Computed values

vdW-DF2 predicts that RhPt2Cd in C2/m has a cell volume per atom of 17.7 Å3/atom.
HSE06 predicts that monoclinic Ag2CO3 ((010) biaxial strain, ε = -0.75%) has a cell volume per atom of 13.6 Å3/atom. In the lab, unstrained Ag2CO3 (P21/m) shows a volume of 12.57 Å³/atom (diffraction).
HSE06 predicts that Ca2MoInN in P4/mmm has a density of states within about 0.2 eV of the Fermi energy of 0.354 states/eV per atom, a spin polarization around the Fermi energy of -32.63 %, a G_H of 49.06 GPa, an isotropic Young's modulus in the Voigt–Reuss–Hill (VRH) scheme of 117.2 GPa, an elastic stiffness c11 of 111.4 GPa and an elastic stiffness c12 of -7.24 GPa.
AM05 predicts that KLaO2 in R-3m (at 2.5 GPa) has a calculated lowest direct bandgap of 3.781 eV.